In the lab, AlO3Sc (Pnma) shows a volume of 9.30 Å³/atom (diffraction). Calculations on AlO₃Sc (space group Cm) with MACE-MPA-0 (machine-learned potential) yield a mean atomic volume of 10.8 Å³ per atom.